First-principles data

[revPBE] PtAu in P4/mmm: volume = 17 Å³ per atom
[r2SCAN+rVV10] AgCrP2Se6 in C2: volume = 23 Å³ per atom
[optB88-vdW] body-centered cubic platinum: volume = 16 Å³ per atom [measured: Pt (Fm-3m): volume 15.09 Å³/atom (diffraction)]
[PET-MAD-S 1.6 (machine-learned potential)] parascandolaite (potassium trifluoromagnesate): volume = 13 Å³ per atom [measured: volume 12.67 Å³/atom (diffraction)]
[PET-OMAD-S (machine-learned potential)] Si7C in P-43m, +1% uniaxial strain parallel to [001]: volume = 17 Å³ per atom
[CHGNet 0.3.0 (machine-learned potential)] GeSi2N4 in R3m, -2.4% uniaxial strain parallel to [1-100]: volume = 9 Å³ per atom
[DFT-PBEsol] SiO2 (silicon(IV) oxide) in Fddd, -0.5% uniaxial strain parallel to [100]: volume = 14 Å³ per atom [measured: unstrained SiO2 (P3121): volume 12.58 Å³/atom (diffraction)]
[DFT (LDA)] LaSiGeTaO8 in I-4m2: volume = 12 Å³ per atom